DFT results

Compound; Symmetry; Case; Method; Result; experiment
Y2Zn17; No. 166; -; r²SCAN; volume per atom 15.4 Å3/atom; volume 16.07 Å³/atom (diffraction)
Mo7Ti; No. 123; (100) surface plane; r²SCAN; γ_surf 2.96 J m-2; -
CuN2Sr2; No. 139; (110) surface plane; RPBE; RPBE-calculated hydrogen adsorption energy ΔE_H* -1.32 eV; -
AlAuLu; No. 189; -; PBEsol; net magnetic moment μ 0.00 μ_B/atom; -
GaCr4S8; F-43m; -; r²SCAN; net magnetic moment μ 0.85 μ_B/atom; -
Ge2Sc7Te2; No. 44; (051) surface plane; r²SCAN; γ_surf 0.95 J m-2; -
I6LiMn2; No. 12; face: (0 0 1); a learned potential, on slabs that it relaxed and DFT didn't; "weighted surface energy ⟨γ⟩ from the Wulff construction (slabs optimised with an ML potential, not with DFT) 0.13 J m-2; surface area share of the dominant form in the equilibrium morphology (slabs relaxed by ML potential, not DFT) 39 %; Wulff shape flatness (MLIP-relaxed slabs, no DFT relaxation) 1.13; equilibrium morphology elongation (slabs optimised with an ML potential, not with DFT) 1.03; equilibrium morphology sphericity (slabs optimised by ML potential, not by DFT) 0.92; area fraction of {001} facets in the Wulff shape (MLIP-relaxed slabs, no DFT relaxation) 0.00 %"; -
Mg2SeTe; No. 160; -; G0W0 with spin-orbit coupling; theoretical VBM–CBM gap 3.28 eV; -